Computed values

cuprite Cu<sub>2</sub>O, uniaxially strained by +1.5% along [001], zero transverse strain / rigid-ion Morse (force field) (remark: without LO-TO splitting) / highest-frequency Γ mode without LO–TO splitting 680 cm^-1 [measured: unstrained Cu2O (cuprite, Pn-3m): highest zone-centre phonon = 605 cm⁻¹ (single crystal, infrared reflectance with Kramers-Kronig transformation)]
AgCu<sub>2</sub>Ga in P4/mmm / PBEsol (remark: without LO-TO splitting) / highest-frequency Γ mode without LO–TO splitting 199 cm^-1
Al<sub>2</sub>PdAu in Fm-3m / PET-OMat-S (machine-learned potential) (remark: without LO-TO splitting) / highest-frequency Γ mode without LO–TO splitting 235 cm^-1
In<sub>3</sub>AlSb<sub>2</sub>As<sub>2</sub> in R3m / PET-MAD-S 1.6 (machine-learned potential) (remark: without LO-TO splitting) / highest-frequency Γ mode without LO–TO splitting 360 cm^-1
BiNbSe<sub>4</sub> in Cmmm / MACE-MPA-0 (machine-learned potential) (remark: without LO-TO splitting) / highest-frequency Γ mode without LO–TO splitting 205 cm^-1
AlH3 in R-3c, at 4.5 GPa / WC (remark: without LO-TO splitting) / highest-frequency Γ mode without LO–TO splitting 1903 cm^-1
HfTi5N6 in P-1 / GFN1-xTB (tight binding) (remark: without LO-TO splitting) / highest-frequency Γ mode without LO–TO splitting 487 cm^-1
AsI3 in R-3, at 2 GPa / SevenNet-0+D3(BJ) (machine-learned potential) (remark: without LO-TO splitting) / highest-frequency Γ mode without LO–TO splitting 187 cm^-1 [measured: AsI3 (R-3) at ambient pressure: highest zone-centre phonon = 216 cm⁻¹ (solid-state vibrational spectra)]